| compound | symmetry | system | theory | remark | result | experimental value |
|---|---|---|---|---|---|---|
| GaInSb₂ | P4̄m2, tetragonal | 4/4 superlattice | GGA-PBEsol | - | average lattice thermal conductivity at room temperature 8.362 W m⁻¹ K⁻¹; in-plane (⊥ c) lattice thermal conductivity at room temperature 9.407 W m⁻¹ K⁻¹; lattice thermal conductivity parallel to c (300 K) 6.270 W m⁻¹ K⁻¹; directionally averaged lattice thermal conductivity at room temperature without isotope scattering 8.429 W m⁻¹ K⁻¹ | Ga0.5In0.5Sb (alloy, F-43m): thermal conductivity 5.3 W/(m K) (polycrystal, 300 K) |
| OsNb₁₁ | Immm, orthorhombic | - | GGA-PBEsol | - | electronic density of states near the Fermi level (within about 0.4 eV) 1.082 states/eV per atom; Voigt–Reuss–Hill shear modulus 45.45 GPa; Hill Young's modulus EH 126.7 GPa; νH 0.394; vL (polycrystal) 5.148 km s⁻¹; shear sound speed (polycrystalline) 2.152 km s⁻¹ | - |
| GaInAsSb | P4mm, tetragonal | - | DFT-LDA | - | V/N 24.7 Å3/atom | - |
| Au₃Sr₂BaO₆ | C2/m, monoclinic | - | SevenNet-0 (machine-learned potential) | - | V/N 21.6 Å3/atom | - |
| GeInF₅ | C2/c, monoclinic | - | GGA-PBEsol | doubtful: it relaxed to a cell whose proportions differ from the given one's by over 8% | V/N 16.2 Å3/atom | - |
| Al₂Cu₄TiSc | P4/mmm, tetragonal | - | optB88-vdW | - | heat of formation -0.39 eV/atom | - |
| GaCuPd₂ | P4/mmm, tetragonal | - | PET-OMat-S (machine-learned potential) | - | lowest q = 0 optical phonon frequency ν_opt (minus sign if imaginary) 107.4 cm^-1 | - |
| Ga₄AuRu₂ | I4/mmm, tetragonal | - | rev-vdW-DF2 | doubtful: it includes the strain energy of another functional's geometry | heat of formation -0.11 eV/atom | - |
| Li₄NI | P4/nmm, tetragonal | - | HSE06+D3 | - | computed E_gap 1.21 eV | - |
| Ga₂AgGe | P4/mmm, tetragonal | - | HSE | - | computed E_gap 0.00 eV | - |
| GaBP₂ | P4̄m2, tetragonal | ε_[001] = -1%, uniaxial | PET-OMAD-S (machine-learned potential) | - | V/N 15.3 Å3/atom | - |
| A15 SnNb₃ | - | ε_[001] = +0.8%, uniaxial | r²SCAN+D3(BJ)-ATM | - | electronic density of states near the Fermi level (within about 0.2 eV) 1.308 states/eV per atom; strain energy -0.249 meV atom⁻¹; stress along the uniaxial loading direction (positive for tension) 0.316 GPa | - |
| Al₂Cd₂S₂Se₃ | P3̄m1, trigonal | - | rVV10 | without LO-TO splitting | highest phonon wavenumber at q = 0 (without LO–TO splitting) 534 cm^-1 | - |
| rhombohedral AlLaO₃ | - | under biaxial strain of -4.5% in the (0001) plane | HISS | - | computed E_gap 5.57 eV | unstrained AlLaO3 (R-3c): band gap 5.6 eV (single crystal, optical measurement) |
| β-MnNi | - | ε_[110] = +0.8%, uniaxial | r²SCAN | without LO-TO splitting | highest phonon wavenumber at q = 0 (without LO–TO splitting) 263 cm^-1 | - |
| Mg2CdZnSe4 | P-4m2 | - | PBEsol+U | - | mean clamped-ion dielectric constant 5.861; isotropically averaged refractive index n(λ → ∞) 2.421; optical anisotropy Δn (ne − no) -0.023 | - |
| Be2GePbP4 | I-4 | - | MACE-MPA-0 (machine-learned potential) | - | Voigt–Reuss–Hill shear modulus 32.83 GPa; Hill Young's modulus EH 85.46 GPa; elastic stiffness constant C11 96.61 GPa; elastic stiffness constant C12 49.74 GPa; elastic stiffness constant C13 60.92 GPa; elastic stiffness constant C33 116.5 GPa | - |
| HfSiC₂ | P3m1, trigonal | - | PET-OMAD-S+D3(BJ) (machine-learned potential) | - | elastic stiffness constant C44 40.71 GPa; νH 0.352; vL (polycrystal) 5.829 km s⁻¹; shear sound speed (polycrystalline) 2.785 km s⁻¹; elastic-constant Debye temperature TD 398.9 K | - |
| KIrTe2 | P-3m1 | - | HLE17 | doubtful | hole effective mass mh* harmonically averaged over directions 1.771 mₑ | - |
| CoIrPt4 | C2/m | - | r²SCAN | - | magnetic moment 0.61 Bohr magnetons per atom | - |
| Rh₃Ru | P6̄m2, hexagonal | - | SevenNet-0 (machine-learned potential) | - | lowest q = 0 optical phonon frequency ν_opt (minus sign if imaginary) 65.64 cm^-1 | - |
| AlGa₄ScP₆ | P3m1, trigonal | - | PET-OMat-S (machine-learned potential) | doubtful: the cell is unstable against strain in DFT | elastic stiffness constant C11 125.4 GPa; elastic stiffness constant C12 46.86 GPa; elastic stiffness constant C13 39.04 GPa; elastic stiffness constant C33 151.2 GPa; elastic stiffness constant C44 -6.40 GPa | - |
| InYS₂ | R3m, rhombohedral | - | GGA-PBEsol | - | hole effective mass mh* harmonically averaged over directions 0.294 mₑ; Voigt–Reuss–Hill shear modulus 22.38 GPa; Hill Young's modulus EH 57.76 GPa; elastic stiffness constant C11 77.68 GPa; elastic stiffness constant C12 26.69 GPa | - |
| Ti₃NbC₄ | Pmmm, orthorhombic | - | GGA-PBEsol | - | lowest q = 0 optical phonon frequency ν_opt (minus sign if imaginary) 205.8 cm^-1; electron-phonon mass enhancement parameter λ 0.405; 300 K electron mean free path 8.367 nm | - |